First-principles data

We ran r2SCAN on the (010) surface of marcasite-type RuSb2 [Pnnm] (16.7 Å film) and found that its work function is 4.77 eV.
When a substitutional As impurity at the Te site (site 2 of 5) in a sheet of ordered MoS0.75Te1.25 (with 20% arsenic) is calculated with PBE (remark: doubtful), the work function is 4.97 eV.
Experiment gives In (tetragonal, In type, I4/mmm) a work function of 4.08 eV. We ran PBEsol on the (110) surface of In [Im-3m] (15.8 Å film) and found that its work function is 4.00 eV.
In the lab, C (graphene monolayer, P63/mmc) shows a work function of 4.4 eV (monolayer, UPS). We ran rVV10 on a two-dimensional crystal of rhombohedral graphite (C) [R-3m] (3-layer) and found that its work function is 4.32 eV.
We ran PBE on the (010) face of orthorhombic NbWSi4 [Cmmm] (film thickness 8.0 Å) and found that its work function is 4.32 eV.
As measured, NbC (Fm-3m) has a work function of 3.8 eV. When the (10-10) surface of NbC [P63/mmc] (16.2 Å film) is calculated with r2SCAN, the work function is 3.53 eV.
When the (010) face of orthorhombic ScNbSi2 [Pmc21] (film thickness 15.6 Å) is calculated with LDA, the work function is 3.59 eV.
We ran PBE on a (001) film of WMo (about 10 Å thick ({211} on the underlying cubic axes), with Nb for the outermost W) and found that its work function is 3.62 eV.
When the (100) surface of TiNiSi2 [Pmmn] (3.8 Å film) is calculated with LDA, the work function is 4.88 eV.
We ran r2SCAN on the (111) surface of IrAl3 [Pm-3m] (8.9 Å film) and found that its work function is 4.47 eV.
We ran LDA on a sheet of W4SeTe7 [Pm] (2 layers) and found that its work function is 4.56 eV.
When the (10-10) face of hexagonal MgScPtSi [P63mc] (film thickness 11.2 Å) is calculated with PBEsol, the work function is 3.35 eV.
When the (111) face of L12 LaSn3 [Pm-3m] (film thickness 8.2 Å) is calculated with PBEsol, the work function is 3.85 eV.
We ran PBE on the (100) face of orthorhombic Ni2InSb [Pmn21] (film thickness 7.6 Å) and found that its work function is 4.38 eV.
We ran AM05 on the (100) surface of NaAlSi [P4/nmm] (10.2 Å film) and found that its work function is 3.28 eV.
We ran PBEsol on the (001) face of monoclinic CoNiGeSi [P21] (film thickness 13.8 Å) and found that its work function is 4.58 eV.